First-principles data

Q: What does DFT-PBE give for BiHF$_2$ in P4/mmm?
A: The formation energy is -1.37 eV per atom.

Q: What does rev-vdW-DF2 give for TiPtSe$_4$ in P-3m1 (+1% (0001) biaxial strain)?
A: The strain normal to the (0001) plane is -1.028 %.

Task: estimate the SevenNet-l3i5 (machine-learned potential) result for MgCdZn2O4 in Amm2.
Answer: volume 14.1 Å³ per atom

Q: What does DFT (LDA) give for BiSbTe$_3$ in R3m?
A: The volume is 31.9 Å³ per atom.

Task: estimate the DFT-r2SCAN result for HfZr$_6$VN$_8$ in P2/m (remark: doubtful).
Answer: volume 11.7 Å³ per atom

Task: estimate the DFT (LDA) result for TaWS4 in P-6m2.
Answer: density of states within about 0.2 eV of the Fermi level 0.406 states/eV per atom

Task: estimate the DFT-PBE result for HfWSiGe in Pmmm.
Answer: density of states within about 0.2 eV of the Fermi level 0.553 states/eV per atom and mean Fermi velocity 5.409 10⁵ m/s

Q: What does MACE-MPA-0 (machine-learned potential) give for Sn2Ge3Si3 in P3m1?
A: The formation energy is 0.08 eV per atom.

Q: What does WC give for RuCoAl$_2$ in Fm-3m?
A: The mean Fermi velocity is 4.523 10⁵ m/s.

Q: What does DFT (LDA) give for Ce$_2$SnS$_5$ in Pbam (+1% (100) biaxial strain)?
A: The net magnetic moment is 0.16 μB per atom.

Task: estimate the DFT (LDA) result for W$_2$MoReSe$_8$ in P3m1 (P = 8 GPa).
Answer: net magnetic moment 0.00 μB per atom

Q: What does DFT-PBE give for Be$_2$NiZnAl$_2$ in Pm (P = 4 GPa)?
A: The longest distance from Ni to its first shell of neighbours is 2.626 Å and the change in volume is -4.011 %.

Task: estimate the DFT-r2SCAN result for La$_2$Ag$_3$Cu$_3$Al$_4$ in Amm2 (uniaxial strain ∥ [010]: +0.8%).
Answer: density of states within about 0.4 eV of the Fermi level 0.423 states/eV per atom, energy relative to the unstrained cell 0.461 meV/atom and uniaxial stress, positive in tension 0.864 GPa

Q: What does DFT-PBE give for Zn$_2$SnSiO$_6$ in R3 (+1.2% (0001) biaxial strain)?
A: The mean electron effective mass is 0.23 electron masses.

Task: estimate the DFT-r2SCAN result for L12 Pd$_3$Mn in Pm-3m.
Answer: volume 14.9 Å³ per atom
Experimentally, Pd3Mn (I4/mmm) has a volume of 14.83 Å³/atom (diffraction).

Q: What does DFT-PBEsol give for rock-salt SrS in Fm-3m (P = 1.5 GPa)?
A: The calculated smallest direct gap is 2.709 eV.
When SrS (NaCl structure, Fm-3m) at ambient pressure is measured, the smallest direct gap is 4.83 eV (2 K, at X).

Q: What does DFT-r2SCAN give for Heusler Cu$_2$NiSn?
A: The volume is 13.5 Å³ per atom.
Measurements on it find a volume of 13.26 Å³/atom (diffraction).

Task: estimate the DFT-PBEsol result for VWN$_2$ in Imm2 (uniaxial strain ∥ [001]: +1.6%).
Answer: density of states within about 0.2 eV of the Fermi level 0.530 states/eV per atom and mean Fermi velocity 3.800 10⁵ m/s

Q: What does mBJ give for MgCdZn2S4 in P3m1 (+1.5% biaxial strain in the (0001) plane)?
A: The calculated band gap is 3.21 eV.

Task: estimate the rev-vdW-DF2 result for Pb$_6$C$_5$Ge in P3m1.
Answer: volume 20.9 Å³ per atom

Task: estimate the PET-MAD-S 1.6 (machine-learned potential) result for Y$_2$InGa$_3$N$_6$ in P31m (-1% (0001) biaxial strain).
Answer: energy relative to the unstrained cell 1.809 meV/atom and mean in-plane stress, positive in tension -2.132 GPa

Q: What does DFT-PBE give for YFe$_2$B in P6$_2$22?
A: The lattice constant a is 5.309 Å and the lattice constant c is 6.808 Å.

Task: estimate the DFT-PBEsol result for trigonal InGaSb2N4 in P3m1 (at the lattice parameters of InGaAl2N4).
Answer: mean distance to the nearest neighbour 1.928 Å and mean distance from the Sb site to its 4 nearest neighbours 2.081 Å

Task: estimate the DFT-HSE06 result for CrO$_3$ in Ama2 (-3.6% (001) biaxial strain).
Answer: calculated smallest direct gap 3.328 eV
Experimentally, unstrained CrO3 (Ama2) has a band gap of 2.0 eV.